2H-cuprous aluminate (P63/mmc) | r²SCAN+U | heat of formation -2.38 eV atom⁻¹
Cs2O (Fm-3m) | r²SCAN | heat of formation -1.04 eV atom⁻¹ [experimental value: Cs2O (R-3m): formation enthalpy -345.9 kJ/mol, or -1.195 eV/atom (298 K, thermochemical tables)]
CdZn4S5 (Imm2) | r²SCAN | heat of formation -0.94 eV atom⁻¹
Ca3V2Si4O14 (C2/c) | r²SCAN+U | heat of formation -3.13 eV atom⁻¹
NbCoB2 (Pnma) | r²SCAN | heat of formation -0.60 eV atom⁻¹
MnFe4Ga (P-1) | r²SCAN | heat of formation -0.05 eV atom⁻¹
Mn3PaO6 (P1) | r²SCAN | heat of formation -2.58 eV atom⁻¹
γ-lithium iodate | r²SCAN | heat of formation -1.00 eV atom⁻¹ [experimental value: LiIO3 (P63): formation enthalpy -122.35 kcal/mol (298 K)]
BaAg2SiS4 (I-42m) | r²SCAN | heat of formation -1.07 eV atom⁻¹
CoTeO4 (P21/c) | r²SCAN | heat of formation -1.14 eV atom⁻¹
Ti3TaIn2C2 (P3m1) | r²SCAN | heat of formation -0.73 eV atom⁻¹
CoGa2Al6 (P-62m) | r²SCAN | heat of formation -0.12 eV atom⁻¹
Fe4Ti2O9 (Cc) | r²SCAN+U | heat of formation -2.27 eV atom⁻¹
PtCrO4 (Cmmm) | r²SCAN | heat of formation -1.40 eV atom⁻¹
Ba3Cr2MoO9 (P63/mmc) | r²SCAN+U | heat of formation -2.74 eV atom⁻¹
La3Ni2In3 (C2/m) | r²SCAN | heat of formation -0.55 eV atom⁻¹
GaSiO3 (P-31m) | r²SCAN | heat of formation -2.46 eV atom⁻¹
TiVO4 (P2/c) | r²SCAN+U | heat of formation -2.85 eV atom⁻¹
Tb3ThC2 (R-3m) | optB86b-vdW | heat of formation -0.30 eV atom⁻¹
KC3O5N4H (P-1) | r²SCAN | heat of formation -0.28 eV atom⁻¹
chalcopyrite cadmium tin phosphide (I-42d) | r²SCAN+rVV10 | heat of formation -0.16 eV atom⁻¹ [experimental value: formation enthalpy -89.8 kJ/mol]
Mg4ZnO5 (I4/m) | r²SCAN | heat of formation -2.69 eV atom⁻¹
SrAuZn2Ge (I4mm) | r²SCAN | heat of formation -0.53 eV atom⁻¹
Sc6Bi5Te (C2/m) | r²SCAN | heat of formation -0.93 eV atom⁻¹